Computed values

* Zr4RuPd (space group P4/mmm): PET-OMat-S (machine-learned potential) shear modulus (VRH average) 47.82 GPa, VRH-averaged elastic modulus E 127.2 GPa, c11 215.0 GPa, c12 82.59 GPa, c13 98.22 GPa, c33 145.0 GPa
* Zr2TiVS8 (space group No. 164): PBEsol+DMFT maximum dynamically screened moment of a d shell in the paramagnetic state 0.930 μ_B, largest instantaneous d-shell moment m_inst 1.900 μ_B, QP mass enhancement 1.848
* ordered Mg0.5Zn1.5SnO3 (space group No. 99): PBEsol+D3(BJ) (remark: doubtful: the gap is so narrow that the bands may be inverted) hole conductivity effective mass (directional harmonic mean) 0.781 m_e
* Al4N2AsSb (space group P3m1), at 20 GPa: DFT (PBEsol) atomic volume 14 Å3/atom
* HfSn2SiO8 (space group No. 59): SevenNet-0 (machine-learned potential) formation energy from the elements -2.3 eV atom⁻¹
* BaPtGe2 (space group R-3m): DFT (PBEsol) density of states within about 0.2 eV of the Fermi energy 0.381 states/eV per atom, avg. Fermi velocity v_F 5.825 10⁵ m/s
* Sc2GaSb (space group No. 63), -3.6% uniaxial deformation along [001], cell otherwise fixed: r2SCAN meta-GGA nearest-neighbor distance averaged over all atoms 2.776 Å, maximum distance from Sc to its first-shell neighbors 3.225 Å
* Mn3FeB3 (space group No. 63): DFT (PBE) net magnetic moment μ 0.9 μ_B/atom
* ordered Ta8Al0.5Ga0.5 (space group No. 12), at 2.5 GPa: r2SCAN meta-GGA atomic volume 18 Å3/atom
* Sr2CoTaO6 (space group No. 225): HSE06 hybrid DFT optical reflectance for 589 nm light 13.54 %, index of refraction n for 589 nm light 2.164, 589 nm extinction coefficient 0.000, index of refraction n for 193 nm light 2.711, 193 nm extinction coefficient 0.646
* Au5Zn3 (space group No. 123), biaxially strained by +1.5% in the (001) plane, cell otherwise fixed: r2SCAN meta-GGA density of states within about 0.2 eV of the Fermi energy 0.229 states/eV per atom, E_strained − E_unstrained 5.735 meV/atom, avg. in-plane stress (+ = tension) 3.703 GPa
* CoTi2Se4 (space group No. 12): MACE-MPA-0 (machine-learned potential) formation energy from the elements -0.9 eV atom⁻¹
* Al3BP3Sb (space group No. 38): LAK formation energy from the elements -0.4 eV atom⁻¹
* AgHF2 (space group No. 194): r2SCAN meta-GGA atomic volume 14 Å3/atom
* TiVO3 (space group No. 221): DFT (PBEsol) (remark: not the ground state) wavenumber of the lowest-lying optical phonon at the Brillouin zone centre (negative if imaginary) -200.0 cm⁻¹
* Bi2O2Se (space group I4/mmm), -2.4% uniaxial strain along [100]: HSE06 hybrid DFT calculated minimum direct band gap 2.108 eV, hole conductivity effective mass (directional harmonic mean) 0.447 m_e, E_strained − E_unstrained 4.663 meV/atom, uniaxial stress σ (positive in tension) -3.254 GPa [experiment: unstrained Bi2O2Se (I4/mmm): hole mass 0.3 m_e (single crystal, transverse, ARPES)]
* In4Al3P6Sb (space group No. 160): r2SCAN meta-GGA hole conductivity effective mass (directional harmonic mean) 0.285 m_e
* Nb2VN3 (space group I4/mmm): DFT (PBEsol) atomic volume 10 Å3/atom
* hexagonal Al4SiC4, at 3 GPa: r2SCAN-L hole conductivity effective mass (directional harmonic mean) 1.119 m_e
* Co3Cu7 (space group No. 8): HSE06 hybrid DFT calculated bandgap 0.0 eV
* CeNiAl2 (space group Cmcm): DFT (PBEsol) density of states within about 0.2 eV of the Fermi energy 2.127 states/eV per atom, spin polarization ratio near the Fermi energy 61.10 %, maximum local spin moment 0.451 μ_B
* RuCo3Ag (space group No. 160): MACE-MPA-0 (machine-learned potential) c44 61.37 GPa, ν_VRH 0.298, v_L (polycrystal) 5.447 km s⁻¹, aggregate shear-wave velocity V_S 2.919 km s⁻¹, Debye temperature from elastic constants 411.5 K
* SrLi2Pt (space group No. 63): DFT (PBEsol) (remark: without LO-TO splitting) highest Γ-point phonon frequency 381 cm⁻¹
* MnIn2Al6 (space group No. 190): r2SCAN meta-GGA density ρ 4.582 g/cm³, nearest-neighbor distance averaged over all atoms 2.756 Å, lattice parameter a 8.040 Å, unit-cell parameter c 5.779 Å, mean In-site bond distance (CN = 9) 2.905 Å